Simulation summary

compound; space group; case; expt.; method; remark; highest zone-center phonon [cm-1]
hcp La; P63/mmc; -; -; PBEsol; without LO-TO splitting; 84
ordered Ta0.5Nb0.5P; No. 44; (010) in-plane biaxial strain of +1.2%; -; r²SCAN; without LO-TO splitting; 393
HfSi3C4; R3m; on the lattice of TiSi3C4; -; PBEsol; without LO-TO splitting; 942
KAgH2O2; No. 38; -; -; SevenNet-l3i5 (machine-learned potential); without LO-TO splitting; 3686
ordered W0.5Mo0.5O3; No. 123; -; -; MACE-MPA-0 (machine-learned potential); without LO-TO splitting; 832
C15 ScAl2; -; -; -; SevenNet-l3i5 (machine-learned potential); without LO-TO splitting; 429
Ruddlesden-Popper Ba2ZrS4; -; (001) in-plane biaxial strain of +1%, no out-of-plane cell relaxation; -; PBEsol; without LO-TO splitting; 344
Mg2Ni3Ga; R-3m; -; -; SevenNet-l3i5 (machine-learned potential); without LO-TO splitting; 328
rock-salt zirconium nitride; No. 225; (001) in-plane biaxial strain of -0.75%; -; AM05; without LO-TO splitting; 522
MoS2; -; sheet, +1.6% uniaxial strain in its plane, at right angles to a shortest lattice vector; -; LDA; without LO-TO splitting; 476
Co4SiGe3; R3; -; -; PET-OMat-S (machine-learned potential); without LO-TO splitting; 379
hcp Re; P63/mmc; -; -; PET-OMat-S (machine-learned potential); without LO-TO splitting; 109
GaSe; -; sheet, -0.5% uniaxial strain along a shortest lattice vector; -; PET-MAD-S 1.6 (machine-learned potential); without LO-TO splitting; 301
Hf2Zr3VN6; No. 156; -; -; PET-OMAD-S (machine-learned potential); without LO-TO splitting; 649
tetragonal zirconium dioxide; -; (001) in-plane biaxial strain of -1%; unstrained ZrO2 (tetragonal, P42/nmc): highest zone-centre phonon = 648 cm⁻¹ (powder, Raman spectroscopy); PBE; without LO-TO splitting; 642
sodium indate; No. 166; in the unit cell of AgInO2; -; SevenNet-0 (machine-learned potential); without LO-TO splitting; 520